GePbCSn (P3m1), +3% biaxial strain in (0001), no Poisson relaxation; GGA-PBE; calculated band gap: 0.00 eV
HfSiC2 (P3m1); GGA-PBEsol; hole mass (harmonic mean over directions): 0.794 m_e
ordered Mg0.5Zn0.5Bi2O6 (Pm), +1.6% biaxial strain in (001), no Poisson relaxation; GGA-PBEsol; calculated smallest direct gap: 0.165 eV
HfZr3O8 (P-4m2), -0.8% biaxial strain in the (001) plane; GGA-PBE; calculated smallest direct gap: 4.198 eV
PdCo3 (R-3m); PET-OMat-S (machine-learned potential) (remark: without LO-TO splitting); highest zone-center phonon frequency: 259 cm⁻¹
SnGeSi2O8 (Immm); GGA-PBE; calculated smallest direct gap: 2.179 eV
Bi2InSbTe6, 2D slab; GGA-PBE; mean electron effective mass: 0.26 electron masses
LiAgTa2O6 (R3), -1.5% (0001) biaxial strain; MACE-MPA-0 (machine-learned potential); volume: 11.7 Å³ per atom
Ti4CN3 (Cmmm), uniaxial [001] strain of +3.6%; GGA-PBE; volume: 9.9 Å³ per atom
KNa2BN2 (I4/mmm); r²SCAN; formation energy: -0.69 eV per atom
molybdenum(III) sulfide (P21/m), +1.2% (100) biaxial strain; PET-OMat-S (machine-learned potential); volume: 16.9 Å³ per atom [experiment: unstrained Mo2S3 (P21/m): volume 16.48 Å³/atom (diffraction)]
NaVS2 (C2/m), +3% biaxial strain in the (001) plane; GGA-PBE; net magnetic moment: 0.00 μB per atom